Al4GaB7N12 [P3m1]
functional: DFT (PBEsol)
atomic volume: 7.8 Å³ per atom

Sn2PbSi [R3m]
functional: LAK
atomic volume: 35.0 Å³ per atom

cubic Laves phase YAl2
functional: PET-MAD-S 1.6 (machine-learned potential)
atomic volume: 20.3 Å³ per atom

Hf2Pd [I4/mmm]
functional: DFT (PBE)
atomic volume: 19.5 Å³ per atom
experiment: volume = 19.48 Å³/atom (diffraction)

W3Mo5N8 [Pmm2], Pmm2 configuration, 44% heteroatomic pairs
functional: r2SCAN meta-GGA
atomic volume: 10.0 Å³ per atom

kesterite-type Cu2ZnSnS4, under uniaxial strain of -3% in the [001] direction
functional: DFT (PBEsol)
atomic volume: 19.3 Å³ per atom
experiment: unstrained Cu2ZnSnS4 (I-4): volume = 20.02 Å³/atom (293 K, diffraction)

In4GaAs3Sb2 [Cm], -1.6% isotropic strain within the (010) plane
functional: DFT (PBEsol)
atomic volume: 28.8 Å³ per atom

ZrTiSe4 [P-4m2]
functional: DFT (PBE)
atomic volume: 23.1 Å³ per atom
experiment: ZrTiSe4 (P2/m): volume = 23.13 Å³/atom (diffraction)